## Ba3 Hf1 O9 Ti2 (#38)
DFT (PBE) results
cell volume per atom: 14 Å3/atom

## hematite (iron sesquioxide), biaxially strained by +4.5% in the (0001) plane
rigid-ion Morse (force field) results
cell volume per atom: 10 Å3/atom
expt.: unstrained Fe2O3 (R-3c): volume = 10.04 Å³/atom (diffraction)

## ordered Sn0.75Si0.25C (#215), biaxially strained by +0.8% in the (001) plane
DFT-LDA results
hole conductivity effective mass (directional harmonic mean): 0.500 m0
energy relative to the unstrained structure: 1.477 meV/atom
average in-plane stress (σ_xx + σ_yy)/2 (tensile > 0): 2.079 GPa

## Hf1 O8 Ti1 V2 (#6), biaxially strained by -1% in the (001) plane
DFT (PBEsol) results
magnetic moment: 0.2 Bohr magnetons per atom

## tantalum dihydride (#225)
DFT-LDA results
density of states N(E) averaged over approximately E_F ± 0.2 eV: 0.349 states/eV per atom
average v_F: 5.528 10⁵ m/s

## ZrTiO4 (I-4m2), -1% biaxial strain in the (001) plane
r2SCAN meta-GGA results
hole conductivity effective mass (directional harmonic mean): 3.041 m0
energy relative to the unstrained structure: 2.196 meV/atom
average in-plane stress (σ_xx + σ_yy)/2 (tensile > 0): -2.739 GPa

## zinc(II) oxide, atomically thin sheet, biaxially strained in plane by +3%
PBE+D3 results
CBM depth below vacuum: 3.8 eV

## Al1 Cu2 In1 O4 (#12)
SevenNet-l3i5 (machine-learned potential) results
frequency of the lowest Γ-point optical mode (negative values denote imaginary frequencies): 102.1 1/cm

## ordered NbW0.5Mo0.5 (#10), biaxially strained by -3.6% in the (100) plane
DFT-LDA results
computed bandgap energy: 0.0 eV

## Au5Sb (R32), +1.6% biaxial strain in the (0001) plane, other dimensions held
LAK results
density of states N(E) averaged over approximately E_F ± 0.2 eV: 0.248 states/eV per atom

## ordered Ta0.4Nb0.6P (#166)
PET-OMAD-S (machine-learned potential) results
c44: 110.5 GPa
ν (Hill average): 0.329
aggregate compressional wave velocity V_P: 5.659 km/s
v_t (polycrystal): 2.860 km/s
elastic Debye temperature θ_D: 378.9 K

## Co7 Rh1 (#12)
DFT (PBEsol) results
a-axis lattice constant: 8.636 Å
b: 4.984 Å
lattice parameter c: 4.303 Å
D_calc: 9.813 g/cm3
mean nearest-neighbour distance: 2.446 Å
angle β between the conventional lattice vectors a and c: 109.6 deg

## Cu2 O6 Pt1 W1 (#148)
DFT (PBEsol) results
cell volume per atom: 11 Å3/atom

## ordered Hf0.25Zr0.75O2 (#38), biaxially strained by -1.5% in the (001) plane
DFT (PBEsol) results
a-axis lattice constant: 3.525 Å
b: 7.047 Å
lattice parameter c: 10.40 Å
D_calc: 7.457 g/cm3
mean nearest-neighbour distance: 2.056 Å
shortest O nearest-neighbour distance: 2.046 Å

## S8 Ta1 Ti3 (#164)
PBE+D3(BJ) results
computed bandgap energy: 0.0 eV

## Ge3Si2C (P3m1), -0.5% biaxial strain in the (0001) plane
AM05 results
cell volume per atom: 18 Å3/atom

## ordered W0.75Mo0.25O3 (#8), at p = 7.5 GPa
r2SCAN meta-GGA results
cell volume per atom: 13 Å3/atom

## Si4 Ta1 Ti2 V1 (#47)
revPBE results
density of states N(E) averaged over approximately E_F ± 0.2 eV: 0.543 states/eV per atom

## Al1 P2 Sb1 (#115)
DFT (PBE) results
D_calc: 3.456 g/cm3
mean nearest-neighbour distance: 2.474 Å
a-axis lattice constant: 4.016 Å
lattice parameter c: 6.276 Å
⟨d_NN⟩ (Sb site, 4-fold coordination): 2.725 Å

## Al3 Rh1 Ru5 Ti3 (#99), +4.5% strain along the [100] axis, no transverse cell relaxation
DFT (PBE) results
mean nearest-neighbour distance: 2.647 Å
shortest Ti nearest-neighbour distance: 2.622 Å
maximum first-shell bond length around titanium: 3.196 Å

## Ca1 Fe1 H6 Mg1 (#216)
DFT (PBEsol) results
ν (Hill average): 0.212
aggregate compressional wave velocity V_P: 6.990 km/s
v_t (polycrystal): 4.227 km/s
elastic Debye temperature θ_D: 691.6 K

## Cu1 Mo9 Ni1 Pt1 (#99), (001) biaxial strain, ε_∥ = +2.4%, ε_⊥ = 0
DFT (PBEsol) results
mean nearest-neighbour distance: 2.750 Å
shortest Cu nearest-neighbour distance: 2.754 Å
maximum first-shell bond length around copper: 2.805 Å

## Ca2 F2 O1 (#65)
DFT (PBE) results
remark: doubtful
hole conductivity effective mass (directional harmonic mean): 2.644 m0

## tin carbide (#186)
DFT (PBEsol) results
a-axis lattice constant: 3.551 Å
lattice parameter c: 11.61 Å
D_calc: 6.845 g/cm3
mean nearest-neighbour distance: 2.175 Å
shortest Sn nearest-neighbour distance: 2.174 Å
maximum first-shell bond length around tin: 2.182 Å

## tetragonal zirconium oxide, biaxially strained by -3% in the (110) plane
DFT (PBE) results
ε_zz (z normal to the (110) plane): 1.222 %

## potassium antimonide (#194)
PBEsol+SOC results
computed minimum vertical band gap: 0.263 eV
expt.: band gap = 1.1 eV (hexagonal, n-type photocathode)

## rock-salt lanthanum arsenide (#225), biaxially strained by -1.2% in the (001) plane
PBE+D3(BJ) results
energy relative to the unstrained structure: 5.067 meV/atom
average in-plane stress (σ_xx + σ_yy)/2 (tensile > 0): -2.429 GPa

## Co1 Cu1 P2 Y1 (#119), -4.5% strain along the [001] axis, no transverse cell relaxation
PW91 results
density of states N(E) averaged over approximately E_F ± 0.2 eV: 0.337 states/eV per atom

## Bi2 O6 Ru1 Ti1 (#148)
PET-OMat-S (machine-learned potential) results
cell volume per atom: 12 Å3/atom

## scandium(III) chloride (#148), biaxially strained by +3% in the (0001) plane
r2SCAN+rVV10 results
cell volume per atom: 27 Å3/atom
expt.: unstrained ScCl3 (R-3): volume = 26.11 Å³/atom (293 K, diffraction)

## Al2 Pd3 Ti1 (#164), at the lattice parameters of TiNi3Al2
DFT (PBE) results
density of states N(E) averaged over approximately E_F ± 0.2 eV: 0.323 states/eV per atom

## zinc-blende aluminium phosphide
DFT (PBE) results
one-third of the trace of the high-frequency dielectric tensor: 8.140
directionally averaged long-wavelength refractive index: 2.853
birefringence Δn (n_e − n_o): 0.000
expt.: electronic permittivity = 7.5 (sphalerite, derived from refractive index measurements), refractive index = 3.03 (near the band gap wavelength)